DFT results

Task: estimate the r2SCAN+rVV10 result for CuAlTe2 (I-42d).
Answer: mean atomic volume 27 Å3/atom

Q: What does HSE06 hybrid DFT give for Wadsley–Roth Nb12WO33?
A: The mean atomic volume is 14 Å3/atom.

Q: What does r2SCAN+rVV10 give for Sb2SiO5 (Cmc21)?
A: The mean atomic volume is 13 Å3/atom.

Q: What does r2SCAN meta-GGA give for Ca2Bi2TiTa2O12 (P1)?
A: The mean atomic volume is 13 Å3/atom.

Q: What does r2SCAN+rVV10 give for HgGa2Si6Se2 (P-3m1)?
A: The mean atomic volume is 23 Å3/atom.

Q: What does r2SCAN meta-GGA give for RbCu2TaTe4 (Pma2)?
A: The mean atomic volume is 35 Å3/atom.

Q: What does r2SCAN meta-GGA give for TaMo (P4/nmm)?
A: The mean atomic volume is 17 Å3/atom.

Q: What does r2SCAN meta-GGA give for L12 MnNi3 (Pm-3m)?
A: The mean atomic volume is 11 Å3/atom.
In the lab, it shows a volume of 11.60 Å³/atom (diffraction).

Q: What does r2SCAN+rVV10 give for BiGeTe3 (P-31m)?
A: The mean atomic volume is 34 Å3/atom.

Q: What does r2SCAN+rVV10 give for ZrTc2Zn (Fm-3m)?
A: The mean atomic volume is 16 Å3/atom.

Task: estimate the r2SCAN meta-GGA result for Na4NbO4 (P2/c).
Answer: mean atomic volume 14 Å3/atom

Task: estimate the r2SCAN meta-GGA result for Ni2AlSi3 (P-4m2).
Answer: mean atomic volume 13 Å3/atom